Calculated properties

Experiment gives GeSe4Sr2 (Ama2) a volume of 28.70 Å³/atom (diffraction). With r²SCAN, we obtain for orthorhombic GeSe₄Sr₂ (Pnma) a volume of 33 A^3/atom. Calculations on Ta2Pt3S8 (Pbam) with r²SCAN+rVV10 yield a volume of 20 A^3/atom. Calculations on 2H-MoSe2 (P63/mmc) with r²SCAN+rVV10 yield a volume of 21 A^3/atom. With r²SCAN, we obtain for orthorhombic Mo₄VW₄ (Fmmm) a volume of 15 A^3/atom. Calculations on monoclinic Au₉Ca₂Zn₃ (C2/c) with r²SCAN yield a volume of 19 A^3/atom. With r²SCAN, we obtain for RhPt2 (Immm) a volume of 15 A^3/atom. With r²SCAN, we obtain for monoclinic O₃₂PdSc₁₅Zn₈ (C2/m) a volume of 12 A^3/atom. Calculations on monoclinic Be₈CuGe₁₆N₃₂Zn₈ (P2) (without spin polarization) with r²SCAN yield a volume of 10 A^3/atom. With r²SCAN+U+rVV10, we obtain for triclinic AsLiMnO₅ (P1̄) a volume of 10 A^3/atom. With revTPSS, we obtain for trigonal AlCr₈Ta₃ (P3m1) a volume of 13 A^3/atom. Calculations on Mn4As3 (C2/m) with r²SCAN yield a volume of 17 A^3/atom. Calculations on rhombohedral Mn₂NiPtSb₂ (R3m) with r²SCAN yield a volume of 19 A^3/atom. When CuLaOSe (P4/nmm) is measured, the volume is 18.19 Å³/atom (diffraction). With HSE06, we obtain for tetragonal CuLaOSe (P4/nmm) a volume of 18 A^3/atom. With r²SCAN, we obtain for rhombohedral HoKO₂ (R3̄m) a volume of 16 A^3/atom. Calculations on orthorhombic CuOTi₃ (Cmcm) with r²SCAN yield a volume of 13 A^3/atom. Calculations on CdBiSb (P1) with r²SCAN yield a volume of 31 A^3/atom. With r²SCAN, we obtain for Be36(CPN)(CN2)35 (Fmm2) a volume of 10 A^3/atom. With r²SCAN, we obtain for NiAgSn2 (P-3m1) a volume of 20 A^3/atom. With HSEsol, we obtain for orthorhombic BeCd₂₄Mg₇Te₃₂ (Fmm2) a volume of 33 A^3/atom. With r²SCAN, we obtain for Zr2SbAs (R3m) a volume of 22 A^3/atom. Calculations on tetragonal O₂PbY₂ (I4/mmm) with r²SCAN+rVV10 yield a volume of 20 A^3/atom. With r²SCAN, we obtain for trigonal In₂Pd₂Sc (P3̄m1) a volume of 20 A^3/atom. With r²SCAN, we obtain for rhombohedral CsMn₄S₈ (R3̄m) a volume of 27 A^3/atom. With r²SCAN, we obtain for monoclinic Pd₇Ti₃ (C2/m) a volume of 15 A^3/atom. With r²SCAN, we obtain for 1T-CS₂Ta₂ a volume of 17 A^3/atom. Calculations on monoclinic Ga₂Ge₂Ta₃Zr₂ (P2₁/c) with r²SCAN yield a volume of 17 A^3/atom. With HSE06, we obtain for orthorhombic AlAsSZn (Pmn2₁) a volume of 21 A^3/atom. With r²SCAN, we obtain for trigonal CGe₃Tb₅ (P3̄1m) (without spin polarization) a volume of 23 A^3/atom. With r²SCAN0, we obtain for trigonal Ba₉Ca₁₇MgO₂₇ (P3m1) a volume of 16 A^3/atom. With r²SCAN, we obtain for hexagonal AgC₃₂Si₃₁V₆₄ (P6̄m2) a volume of 11 A^3/atom. Calculations on Ti3Al3C5 (P63/mmc) with r²SCAN yield a volume of 11 A^3/atom. Calculations on tetragonal N₂TcU₂ (I4/mmm) with r²SCAN yield a volume of 15 A^3/atom.